crystal; symmetry; case; functional; remark; result; measured
Rh2B; -; (001) film, about 8 Å thick, with Au for the outermost Rh; vdW-DF3-opt2; -; work function Φ 5.36 eV; -
Ba3Pd4Au4; I-42m, tetragonal; neutral N at an interstitial site, 33-site supercell; rev-vdW-DF2; doubtful: the average over energy may be far from the value at the Fermi level itself, and can even change the other way; electronic density of states near the Fermi level (within about 0.4 eV) 0.281 states/eV per atom; -
ordered Ga0.4Al0.6N; C2/m, monoclinic; S replacing N (site 2 of 3), on 1 of 20 sublattice sites; mBJ; -; "calculated width of the largest electronic gap close to EF 2.898 eV; calculated energy gap between occupied and unoccupied states 0.000 eV"; Ga0.4Al0.6N (alloy, P63mc): band gap 5.0 eV (film, 10 K, band-edge photoluminescence peak)
Sn3Ge8Si; P3m1; Ga substituting for Si, 1 in 4; MACE-MPA-0 (machine-learned potential); -; substitution energy -0.22 eV; -
La4SSe5; Immm; neutral Se vacancy (site 1 of 2), 30-atom cell; PBEsol; doubtful: the moment doesn't fit the electron count, so bands are partly filled on this k-mesh; "calculated width of the largest electronic gap close to EF 0.746 eV; calculated energy gap between occupied and unoccupied states 0.000 eV"; -
Mg2PdGa3; P63/mmc, hexagonal; Cd replacing Ga, on 1 of 18 sublattice sites; PBEsol; -; electronic density of states near the Fermi level (within about 0.4 eV) 0.282 states/eV per atom; -
Sc3As2S; P-3m1, trigonal; (10-10) slab, d_slab = 13.1 Å; r2SCAN; -; electronic density of states near the Fermi level (within about 0.2 eV) 0.583 states/eV per atom; -
Rb7Au5O2; Immm, orthorhombic; N replacing O, on 1 of 4 sublattice sites; PBEsol; -; average distance from the dopant site to its nearest neighbor 1.915 Å; -